When PtAs2 (Pa-3) is measured, the formation enthalpy is -176 kJ/mol (give or take 0.051, at 298 K, from decomposition pressures by torsion effusion). r2SCANh predicts that pyrite-type PtAs2 has a formation energy per atom of -0.64 eV/atom.
Experiment gives Sb2S3 (Pnma) a = 11.311, b = 3.839, c = 11.223 Å (diffraction, on the paper's own axes). optB88-vdW predicts that stibnite Sb2S3 (space group Pnma) has an a-axis lattice constant of 11.513 Å, a cell length b of 3.893 Å and a cell parameter along the c axis of 11.209 Å.
r2SCAN, corrected for spin-orbit coupling gives RbSn2Br5 (space group I4/mcm) a formation energy per atom of -1.15 eV/atom.
PBEsol predicts that UO (space group Fm-3m) has a spin moment at the U site of 1.42 μB.
When TiSe2 (P-3m1) is measured, the C11 is 120 GPa (trigonal, single crystal, inelastic neutron scattering) and the C12 is 42 GPa (trigonal, single crystal, inelastic neutron scattering). r2SCANh predicts that 1T-TiSe2 (space group P-3m1) has a shear modulus of a randomly oriented polycrystal of 19.0 GPa, an isotropic Young's modulus of 46.1 GPa, a ν (polycrystalline) of 0.215, an elastic constant C11 of 111 GPa, an elastic constant C12 of 24.5 GPa and an elastic constant C13 of 5.2 GPa.
In the lab, Ni2MnGa (Fm-3m) shows an ordered moment of 0.24 μB (L2_1, for Ni, extrapolated to 0 K, polarised neutron scattering) and an ordered moment of 2.74 μB (L2_1, for Mn, extrapolated to 0 K, polarised neutron scattering). BEEF-vdW gives Ni2MnGa (space group Fm-3m) a spin moment at the Ni site of 0.40 μB and a spin moment at the Mn site of 3.47 μB.
Experimentally, LaAl2 (Fd-3m) has a bulk modulus of 69 GPa. HSE06+D3 gives C15 LaAl2 an incompressibility of 79 GPa.
PBEsol-1/2 gives NaB15 (space group Imma) (at the r2SCAN geometry) a calculated E_gap of 0.27 eV.
As measured, GaV4S8 (F-43m) has a volume of 17.34 Å³/atom (diffraction). r2SCAN+rVV10 gives GaV4S8 (space group F-43m) a volume of 17.3 Å³ per atom.
optB86b-vdW gives Pb2NbO2(SeO3)2Cl (space group P21) an a-axis lattice constant of 8.486 Å, a cell length b of 5.436 Å, a cell parameter along the c axis of 10.733 Å and a β of 111.37 °.
HSE06 gives GdCd4O(BO3)3 (space group Cm) (at the r2SCAN geometry) a calculated minimum direct band gap of 3.78 eV.
Measurements on TlCl (Pm-3m) find a formation enthalpy of -49.37 kcal/mol (298 K). r2SCAN0 predicts that B2 TlCl has a formation energy per atom of -1.19 eV/atom.
Measurements on Mo (Im-3m) find a Debye temperature of 450 K (compiled low-temperature limit). HSE06+D3 predicts that Mo has a Debye temperature TD of 521 K.
Experiment gives HfV2 (Fd-3m) a volume of 16.54 Å³/atom (diffraction). HSE06 predicts that C15 HfV2 (space group Fd-3m) has a volume of 17.4 Å³ per atom.
Measurements on SrF2 (Fm-3m) find a zone-centre LO phonon of 381 cm⁻¹ (fluorite, 298 K). HSE06 gives fluorite-type SrF2 a maximum Gamma-point phonon wavenumber with the LO-TO correction of 382 cm⁻¹ and a wavenumber of the LO mode at the zone centre of 382 cm⁻¹.
When TiCr2 (P63/mmc) is measured, a = 4.942, c = 7.992 Å (powder XRD). r2SCAN+rVV10 gives C14 Laves phase TiCr2 an a-axis lattice constant of 4.845 Å and a cell parameter along the c axis of 7.766 Å.